1. Ga3Al4BN8 [Cm], neutral Ga-on-Al antisite (site 2 of 3), 32-atom cell: r2SCANh theoretical widest gap in the density of states around E$_F$ 4.100 eV, theoretical gap between the highest occupied and lowest unoccupied levels 4.100 eV
2. Cu$_4$GaLa [F$\bar{4}$3m]: DFT-HSE06 theoretical widest gap in the density of states around E$_F$ 0.406 eV, theoretical gap between the highest occupied and lowest unoccupied levels 0.406 eV
3. Ga$_6$InP$_7$ [P1], neutral vacant phosphorus site (site 3 of 4), 28-atom supercell: DFT-r2SCAN (remark: doubtful: the moment doesn't fit the electron count, so bands are partly filled on this k-mesh) theoretical widest gap in the density of states around E$_F$ 0.701 eV, theoretical gap between the highest occupied and lowest unoccupied levels 0.000 eV
4. Ga$_2$HgS$_2$Se$_2$ [P1]: DFT-HSE06 theoretical widest gap in the density of states around E$_F$ 2.162 eV, theoretical gap between the highest occupied and lowest unoccupied levels 2.162 eV
5. Ba$_2$BiNbO$_6$ [I4/m]: TM theoretical widest gap in the density of states around E$_F$ 2.228 eV, theoretical gap between the highest occupied and lowest unoccupied levels 2.228 eV; vs observed: Ba2BiNbO6 (double perovskite, R-3): band gap = 2.8 eV (film, 300 K, UV-vis-NIR absorption)
6. Mg$_5$O$_8$Zn$_3$ [P2/m], neutral vacant oxygen site (site 4 of 4), 32-atom supercell: DFT-HSE06 theoretical widest gap in the density of states around E$_F$ 2.626 eV, theoretical gap between the highest occupied and lowest unoccupied levels 2.626 eV
7. Cs$_2$F$_4$O$_2$W [C2/m], sulfur substitutional on oxygen, site fraction 1/8: r2SCANh theoretical widest gap in the density of states around E$_F$ 3.007 eV, theoretical gap between the highest occupied and lowest unoccupied levels 3.007 eV
8. Mo$_3$Se$_6$Te$_2$W [Pm], neutral vacant selenium site (site 4 of 6), 24-atom supercell: PBE0 theoretical widest gap in the density of states around E$_F$ 1.084 eV, theoretical gap between the highest occupied and lowest unoccupied levels 1.084 eV
9. In$_2$N$_6$Sc$_3$Y [P3m1], phosphorus substitutional on nitrogen (site 1 of 6), site fraction 1/24: DFT-HSE06 theoretical widest gap in the density of states around E$_F$ 1.252 eV, theoretical gap between the highest occupied and lowest unoccupied levels 1.252 eV
10. Mn$_3$Rb$_2$S$_4$ [Ibam], neutral vacant manganese site (site 2 of 2), 36-atom supercell: DFT-HSE06 (remark: not the ground state) theoretical widest gap in the density of states around E$_F$ 2.153 eV, total spin moment per cell 53 μB, largest single-site spin moment (m$_{max}$) 4.444 μB
11. Br$_3$CaCs [Cmcm], barium substitutional on cesium, site fraction 1/6: DFT-HSE06 theoretical widest gap in the density of states around E$_F$ 5.442 eV, theoretical gap between the highest occupied and lowest unoccupied levels 0.000 eV
12. O$_2$Se [P2$_1$2$_1$2$_1$], phosphorus substitutional on oxygen (1-fold site), site fraction 1/16: BEEF-vdW (remark: doubtful) theoretical widest gap in the density of states around E$_F$ 1.100 eV
13. chalcopyrite AgInTe$_2$: HSE06+SOC theoretical widest gap in the density of states around E$_F$ 0.717 eV, theoretical gap between the highest occupied and lowest unoccupied levels 0.717 eV; vs observed: band gap = 0.96 eV
14. La2O3 [R-3c]: DFT-HSE06 theoretical widest gap in the density of states around E$_F$ 5.211 eV, theoretical gap between the highest occupied and lowest unoccupied levels 5.211 eV; vs observed: La2O3 (P-3m1): band gap = 5.5 eV
15. CaMgRb$_2$Sb$_2$ [P$\bar{4}$m2], neutral vacant rubidium site, 24-atom supercell: DFT-HSE06 (remark: doubtful: the moment doesn't fit the electron count, so bands are partly filled on this k-mesh) theoretical widest gap in the density of states around E$_F$ 1.722 eV, theoretical gap between the highest occupied and lowest unoccupied levels 0.000 eV, total spin moment per cell 0.511 μB, largest single-site spin moment (m$_{max}$) 0.053 μB
16. Hf$_2$N$_3$Na [P$\bar{3}$m1], silver substitutional on sodium, site fraction 1/4: DFT (LDA) theoretical widest gap in the density of states around E$_F$ 1.441 eV, theoretical gap between the highest occupied and lowest unoccupied levels 1.441 eV
17. Al$_2$Ge$_2$O$_7$ [P2$_1$/m], indium substitutional on germanium (site 1 of 2), site fraction 1/8: SOGGA11-X theoretical widest gap in the density of states around E$_F$ 4.957 eV, theoretical gap between the highest occupied and lowest unoccupied levels 4.957 eV, total spin moment per cell 1 μB, largest single-site spin moment (m$_{max}$) 0.434 μB
18. fluorite CaF$_2$, zinc substitutional on calcium, site fraction 1/8: DFT (LDA) theoretical widest gap in the density of states around E$_F$ 6.141 eV, theoretical gap between the highest occupied and lowest unoccupied levels 6.141 eV; vs observed: undoped CaF2 (Fm-3m): band gap = 11.8 eV (indirect)
19. AuBaLaTe$_3$ [Cmcm], magnesium substitutional on gold, site fraction 1/6: DFT-PBEsol theoretical widest gap in the density of states around E$_F$ 0.808 eV, theoretical gap between the highest occupied and lowest unoccupied levels 0.000 eV
20. stannite-type CdCu$_2$S$_4$Sn: DFT-HSE06 (remark: doubtful) theoretical widest gap in the density of states around E$_F$ 1.069 eV; vs observed: band gap = 1.37 eV
21. O$_5$PV, neutral vacant vanadium site in a sheet, 28-atom supercell: HSE12s theoretical widest gap in the density of states around E$_F$ 1.701 eV, theoretical gap between the highest occupied and lowest unoccupied levels 1.701 eV, total spin moment per cell 1 μB, largest single-site spin moment (m$_{max}$) 0.420 μB
22. Al$_2$GaN$_2$P [P1], scandium substitutional on aluminum (site 3 of 4), site fraction 1/8: PBE0 theoretical widest gap in the density of states around E$_F$ 1.806 eV, theoretical gap between the highest occupied and lowest unoccupied levels 1.806 eV
23. Hf$_2$S$_5$SeTi, 2D sheet: sX-LDA theoretical widest gap in the density of states around E$_F$ 1.127 eV, theoretical gap between the highest occupied and lowest unoccupied levels 1.127 eV
24. InGa2P3 [P3m1], neutral Ga vacancy (site 1 of 4), 36-atom cell: r2SCANh (remark: doubtful: a hybrid seldom loses a moment, so this one has probably kept a false state from its start) theoretical widest gap in the density of states around E$_F$ 1.110 eV, theoretical gap between the highest occupied and lowest unoccupied levels 0.000 eV, total spin moment per cell 0.000 μB, largest single-site spin moment (m$_{max}$) 0.003 μB
25. Ag$_2$F$_7$ScZn [Imm2], indium substitutional on zinc, site fraction 1/4: DFT-r2SCAN (remark: doubtful: a missing or small moment may come from starting with too little spin, or none) theoretical widest gap in the density of states around E$_F$ 1.380 eV, theoretical gap between the highest occupied and lowest unoccupied levels 0.000 eV
26. InSiTe$_3$ [P$\bar{3}$1m], rhenium substitutional on silicon, 25% Re-doped: TASK theoretical widest gap in the density of states around E$_F$ 0.222 eV, theoretical gap between the highest occupied and lowest unoccupied levels 0.000 eV
27. chalcopyrite CuGaTe$_2$, germanium substitutional on gallium, 10% Ge-doped: DFT-PBEsol theoretical widest gap in the density of states around E$_F$ 0.210 eV, theoretical gap between the highest occupied and lowest unoccupied levels 0.000 eV; vs observed: undoped CuGaTe2 (chalcopyrite, I-42d): band gap = 1.23 eV
28. InO$_4$P [I4$_1$/amd], titanium substitutional on indium, site fraction 1/8: WC theoretical widest gap in the density of states around E$_F$ 3.023 eV, theoretical gap between the highest occupied and lowest unoccupied levels 0.113 eV; vs observed: undoped InO4P (Cmcm): band gap = 3.8 eV
29. O$_2$Ti [P3$_1$21]: DFT-r2SCAN theoretical widest gap in the density of states around E$_F$ 3.869 eV, theoretical gap between the highest occupied and lowest unoccupied levels 3.869 eV; vs observed: O2Ti (phase not stated): band gap = 3.2 eV
30. TiSi5C6 [R3]: GFN1-xTB (tight binding) theoretical widest gap in the density of states around E$_F$ 1.071 eV, theoretical gap between the highest occupied and lowest unoccupied levels 1.071 eV
31. Ba$_3$O$_8$Ta$_2$ [R$\bar{3}$m], tungsten substitutional on tantalum, site fraction 1/4: HLE17 theoretical widest gap in the density of states around E$_F$ 4.338 eV, theoretical gap between the highest occupied and lowest unoccupied levels 0.000 eV
32. CoLaN$_3$ [C2/m], neutral fluorine interstitial, 30-atom supercell: MS1 theoretical widest gap in the density of states around E$_F$ 0.357 eV, theoretical gap between the highest occupied and lowest unoccupied levels 0.000 eV